Calculated properties

[PBE] HfCrN2 (P-6), on the lattice of HfMoN2 (remark: doubtful): average DOS within approximately ±0.4 eV of the Fermi level = 0.520 states/eV per atom
[r2SCAN] MoCoSi4 (R-3m), at 10 GPa: average DOS within approximately ±0.2 eV of the Fermi level = 0.327 states/eV per atom
[PBE] GeSiO3 (Amm2): average volume per atom = 12 Å3/atom
[PBE] lanthanum hexaboride (Pm-3m): average volume per atom = 10 Å3/atom; vs measured: volume 10.26 Å³/atom (diffraction)
[HSE03] SrMn2As2 (P-3m1), spins alternating (11-20) planes: calculated band gap = 0.8 eV
[PET-OMat-S+D3(BJ) (machine-learned potential)] Al3As2Sb (C222): ΔEf = -0.3 eV atom⁻¹
[GW (G0W0@PBE)] InGaS2 (P-6m2): calculated band gap = 1.9 eV
[PBEsol] Co2ZnO3 (C2/m), spins ferromagnetic: average DOS within approximately ±0.4 eV of the Fermi level = 0.689 states/eV per atom, spin polarization near the Fermi level = -83.55 %, maximum local spin moment = 2.526 μ_B
[PBE] tantalum(III) nitride (P63/mmc): average DOS within approximately ±0.2 eV of the Fermi level = 0.263 states/eV per atom
[r2SCAN] ScGaAl2N4 (P-42m): average volume per atom = 12 Å3/atom
[LDA] NaLa2FeO6 (R-3): maximum local spin moment = 2.255 μ_B
[LAK] Ba2ZrSnO6 (P4/mmm) (remark: doubtful): hole effective mass (harmonic mean over directions) = 1.152 m0
[RPBE] Cu2InGaO4 (P2/m): ΔEf = -1.1 eV atom⁻¹
[PBEsol] Fe3Pt4Ni5 (Pmmm), +1.2% uniaxial strain along [001]: average DOS within approximately ±0.4 eV of the Fermi level = 0.958 states/eV per atom, spin polarization near the Fermi level = -48.75 %, maximum local spin moment = 2.999 μ_B, strain energy per atom = 1.051 meV atom⁻¹, uniaxial tensile stress (negative in compression) = 2.385 GPa
[r2SCAN] TiSn3S3Se5 (P3m1), +1% biaxial strain in the (0001) plane (remark: doubtful): CBM effective mass = 0.84 m0
[GW (G0W0@PBE)] zincblende aluminium antimonide, +0.8% biaxial strain in the (001) plane: calculated band gap = 1.6 eV; vs measured: unstrained AlSb (F-43m): band gap 1.65 eV (300 K)